Calculated properties

2H-SSeW (under biaxial strain of -1% in the (0001) plane) was studied in PET-OMat-S+D3(BJ) (machine-learned potential), where its E$_{strain}$ equals 2.927 meV/atom and its mean in-plane normal stress in the tension-positive convention equals -2.550 GPa.
MgO$_4$Zn$_3$ (Pmm2) (-0.8% axial strain in the [100] direction) was studied in PBE, where its average electron effective mass equals 0.20 m₀.
h-O$_3$W (P6/mmm) was studied in PET-MAD-S 1.6 (machine-learned potential), where its volume equals 14.9 Å³ per atom. In the lab, it shows a volume of 14.99 Å³/atom (diffraction).
Br$_2$CdI$_2$Zn (Pmm2) was studied in PBE+D3(BJ) (remark: doubtful), where its hole effective mass m$_h$* harmonically averaged over directions equals 1.163 m₀.
ClF$_6$K$_2$Pb (Fm$\bar{3}$m) was studied in LDA, where its DOS within ~0.2 eV of E$_F$ equals 0.827 states/eV per atom.
AlInO$_3$ (R32) was studied in LDA (remark: doubtful), where its hole effective mass m$_h$* harmonically averaged over directions equals 1.849 m₀.
Mn$_6$ScSi$_3$Sn$_3$ (P$\bar{6}$m2) (under biaxial strain of +1.2% in the (0001) plane) was studied in PBEsol, where its net magnetic moment μ equals 0.90 Bohr magnetons per atom.
Within PBEsol, CSiZr$_2$ (Pmc2$_1$) is found to have an enthalpy of formation of -0.54 eV/atom.
Within LDA, Al8Te3Se2S3 (P4mm) (on the lattice of In8Te3Se2S3) is found to have a theoretical energy band gap of 0.00 eV.
Within rev-vdW-DF2, MoSTe (P3m1) is found to have a volume of 21.5 Å³ per atom.
HfO$_4$Sn (P2/c) was studied in HSE06@PBE, where its theoretical minimum direct band gap equals 4.891 eV.
A 2D sheet of Cu$_2$Sb$_2$Se$_5$ (under an in-plane biaxial strain of +2%) was studied in WC, where its DOS within ~0.2 eV of E$_F$ equals 0.676 states/eV per atom.
K2CdCoF6 (C2) was studied in r2SCAN, where its net magnetic moment μ equals 0.30 Bohr magnetons per atom.
Within PBE, C$_6$Co$_{21}$Mo$_2$ (Fm$\bar{3}$m) is found to have an enthalpy of formation of 0.06 eV/atom.
Within PET-MAD-S 1.6 (machine-learned potential), SSeSn$_2$Te$_2$ (Pm) is found to have an enthalpy of formation of -0.24 eV/atom.
Within PET-OMat-S (machine-learned potential), FeCoNi2 (P-3m1) is found to have a volume of 11.0 Å³ per atom.
FSbSe$_2$Sr (P4/nmm) (under biaxial strain of +2.4% in the (001) plane) was studied in SevenNet-l3i5+D3(BJ) (machine-learned potential), where its E$_{strain}$ equals 9.256 meV/atom and its mean in-plane normal stress in the tension-positive convention equals 2.508 GPa.
Within r2SCAN+rVV10, trigonal Te (P3121) (+1.5% biaxial strain in the (10-10) plane) is found to have a frequency of the lowest Γ-point optical mode (negative values denote imaginary frequencies) of 83.46 cm⁻¹.
Within PET-OMat-S+D3(BJ) (machine-learned potential), MgS (P3m1) ((0001) in-plane biaxial strain of +2%, no out-of-plane cell relaxation) is found to have an E$_{strain}$ of 7.410 meV/atom and a mean in-plane normal stress in the tension-positive convention of 2.558 GPa.
GaIn$_3$SSe$_3$ (P3m1) (under biaxial strain of -1.5% in the (0001) plane) was studied in PBE+D3(BJ), where its strain perpendicular to the (0001) plane equals 0.910 %.
Within Stillinger-Weber (force field), CdZn3S4 (P3m1) (remark: without LO-TO splitting) is found to have an ω$_{max}$(Γ) of 460 cm⁻¹.
GaGe$_2$SbTe$_5$ (P3m1) (under biaxial strain of +0.75% in the (0001) plane) was studied in rev-vdW-DF2, where its volume equals 28.6 Å³ per atom.
Within PET-OMAD-S (machine-learned potential), Se$_7$Sn$_8$Te (C2/m) is found to have a volume of 26.9 Å³ per atom.
Within r2SCAN, Ac$_2$GeZn (Fm$\bar{3}$m) is found to have a volume of 29.6 Å³ per atom.
Within PBE+D2, AlBN$_2$ (P3m1) is found to have a hole effective mass m$_h$* harmonically averaged over directions of 0.946 m₀.
A 2D sheet of PtSe$_2$ (+1% in-plane uniaxial strain perpendicular to the shortest lattice vector) was studied in LDA, where its electron affinity (EA) equals 4.61 eV.
CuN$_2$NaTi (P$\bar{4}$m2) was studied in PBE, where its enthalpy of formation equals -0.61 eV/atom.
Within PET-OMAD-S+D3(BJ) (machine-learned potential), MoS$_2$Te$_2$W (P$\bar{6}$m2) (under uniaxial strain of +1% in the [0001] direction, other dimensions fixed) is found to have an E$_{strain}$ of 0.644 meV/atom and an axial stress under uniaxial loading (tensile positive) of 0.990 GPa.
Within LDA, BiO$_6$Pb$_2$Ta (Amm2) (under biaxial strain of +2.4% in the (001) plane) is found to have a theoretical energy band gap of 1.76 eV.
BrNa (P6$_3$/mmc) (relaxed from P$\bar{6}$2m) was studied in r2SCAN, where its enthalpy of formation equals -1.84 eV/atom. Experimentally, BrNa (B1, Fm-3m) has a formation enthalpy of -359.8 kJ/mol (298 K).
Within MACE-MPA-0 (machine-learned potential), GeHf$_2$O$_8$Si (Pm) is found to have a frequency of the lowest Γ-point optical mode (negative values denote imaginary frequencies) of 91.94 cm⁻¹.
Within rev-vdW-DF2, BiSbTe$_3$ (P3m1) (at a pressure of 1 GPa) is found to have a volume of 32.8 Å³ per atom.